{"formula": "ScGa2", "sg": "Cmcm", "experimental value": "ScGa2 (Imma): volume = 18.06 Å³/atom (diffraction)", "xc": "BEEF-vdW", "atomic volume [Å3/atom]": 18.6}
{"formula": "Sb2OSeS", "sg": "C2/m", "xc": "HSE06+D3", "atomic volume [Å3/atom]": 21.5}
{"formula": "Na2ZnPbSn4", "sg": "P1", "xc": "r²SCAN", "atomic volume [Å3/atom]": 29.0}
{"formula": "monoclinic TlSbO2", "sg": "C2/c, #15", "xc": "r²SCAN", "atomic volume [Å3/atom]": 22.0}
{"formula": "rhombohedral ScHfSiAs", "sg": "R3m, #160", "xc": "r²SCAN", "atomic volume [Å3/atom]": 19.9}
{"formula": "zinc-blende GaN", "sg": "F-43m", "experimental value": "GaN (P63mc): volume = 11.52 Å³/atom (diffraction)", "xc": "HSE", "atomic volume [Å3/atom]": 11.4}
{"formula": "Na2ScIn3Te6", "sg": "P-3m1", "xc": "r²SCAN+rVV10", "atomic volume [Å3/atom]": 29.2}
{"formula": "orthorhombic lanthanum monogermanide", "sg": "Cmcm, #63", "xc": "r²SCAN", "atomic volume [Å3/atom]": 27.0}